At the PET-OMat-S (machine-learned potential) level, 3C-SiC (F4̄3m) shows a shear modulus (Hill average) of 185.5 GPa, a Young's modulus (Hill average) of 430.3 GPa, an elastic constant C11 of 384.2 GPa, an elastic constant C12 of 124.1 GPa, an elastic constant C44 of 235.3 GPa and a Poisson's ratio (Hill average) of 0.160. Measurements on it find a shear modulus of 191 GPa (β), a Young's modulus of 414 GPa (polycrystal, chemically vapor deposited, fully dense), a C11 of 390 GPa (cubic), a C12 of 142 GPa (cubic), a C44 of 256 GPa (cubic) and a Poisson's ratio of 0.17 (3C, 298 K, isotropic aggregate average from single-crystal elastic constants). At the PET-OMat-S (machine-learned potential) level, rhombohedral PdNiCo₆Si₈ (R3) shows a shear modulus (Hill average) of 93.21 GPa, a Young's modulus (Hill average) of 243.4 GPa, an elastic constant C11 of 337.7 GPa, an elastic constant C12 of 142.6 GPa, an elastic constant C13 of 143.5 GPa and an elastic constant C33 of 342.9 GPa. According to r2SCAN, tetragonal ordered Sn₀.₂₅Si₀.₂₅Ge₀.₅ (P4̄m2) has a shear modulus (Hill average) of 46.85 GPa, a Young's modulus (Hill average) of 114.0 GPa, a Poisson's ratio (Hill average) of 0.217, a longitudinal speed of sound in a polycrystal of 5.146 km/s, a transverse speed of sound in a polycrystal of 3.094 km/s and an elastic Debye temperature of 349.5 K. At the MACE-MPA-0 (machine-learned potential) level, hexagonal Ru₆LaDyB₄ (P6/mmm) shows a shear modulus (Hill average) of 65.87 GPa, a Young's modulus (Hill average) of 176.3 GPa, an elastic constant C11 of 263.9 GPa, an elastic constant C12 of 154.1 GPa, an elastic constant C13 of 113.7 GPa and an elastic constant C33 of 351.9 GPa. According to SevenNet-l3i5 (machine-learned potential), hexagonal AgCo (P6̄m2) has a shear modulus (Hill average) of 44.28 GPa, a Young's modulus (Hill average) of 119.8 GPa, an elastic constant C11 of 225.3 GPa, an elastic constant C12 of 144.0 GPa, an elastic constant C13 of 71.09 GPa and an elastic constant C33 of 213.9 GPa. According to SevenNet-l3i5 (machine-learned potential), rhombohedral Ti₆Hf₂C₅ (R3̄m) has a shear modulus (Hill average) of 83.09 GPa, a Young's modulus (Hill average) of 213.1 GPa, an elastic constant C11 of 287.9 GPa, an elastic constant C12 of 106.2 GPa, an elastic constant C13 of 101.2 GPa and an elastic constant C33 of 275.3 GPa. At the PET-OMAD-S (machine-learned potential) level, trigonal ordered Mg₀.₅Zn₀.₅Se (P3m1) shows a shear modulus (Hill average) of 17.71 GPa, a Young's modulus (Hill average) of 47.82 GPa, an elastic constant C11 of 78.50 GPa, an elastic constant C12 of 43.63 GPa, an elastic constant C13 of 35.54 GPa and an elastic constant C33 of 92.75 GPa. According to SevenNet-0 (machine-learned potential), rhombohedral In₃ScO₆ (R3) has a shear modulus (Hill average) of 56.48 GPa, a Young's modulus (Hill average) of 151.2 GPa, an elastic constant C11 of 253.7 GPa, an elastic constant C12 of 139.4 GPa, an elastic constant C13 of 109.6 GPa and an elastic constant C33 of 197.0 GPa. At the PBE level, orthorhombic Mg₆SiGe₂ (Immm) shows a shear modulus (Hill average) of 43.97 GPa, a Young's modulus (Hill average) of 102.9 GPa, a Poisson's ratio (Hill average) of 0.170, a longitudinal speed of sound in a polycrystal of 6.396 km/s, a transverse speed of sound in a polycrystal of 4.034 km/s and an elastic Debye temperature of 473.2 K. At the PBE level, chalcopyrite InCuSe₂ (I4̄2d) shows a shear modulus (Hill average) of 21.67 GPa, a Young's modulus (Hill average) of 57.26 GPa, an elastic constant C11 of 70.50 GPa, an elastic constant C12 of 44.62 GPa, an elastic constant C13 of 44.75 GPa and an elastic constant C33 of 71.27 GPa. When InCuSe2 (I-42d) is measured, the shear modulus is 21.81 GPa (polycrystal, 295 K, from pulse-echo speeds of sound) and the Young's modulus is 68.8 GPa (chalcopyrite, ultrasound). At the MACE-MPA-0 (machine-learned potential) level, Mo2RuIrO8 (P2/m) (remark: doubtful: it relaxed to a cell whose proportions differ from the given one's by over 8%) shows a shear modulus (Hill average) of 70.23 GPa, a Young's modulus (Hill average) of 190.4 GPa, a highest zone-centre vibration of the computed cell of 525.0 cm⁻¹, an energy of mixing from Ru3IrO8 and Mo3IrO8 in the P2/m structure of 51.19 meV/atom, a Poisson's ratio (Hill average) of 0.356 and a longitudinal speed of sound in a polycrystal of 6.542 km/s. At the MACE-MPA-0 (machine-learned potential) level, rhombohedral AlSc₂YN₄ (R3m) shows a shear modulus (Hill average) of 127.4 GPa, a Young's modulus (Hill average) of 312.2 GPa, an elastic constant C11 of 364.6 GPa, an elastic constant C12 of 115.6 GPa, an elastic constant C13 of 82.62 GPa and an elastic constant C33 of 415.9 GPa.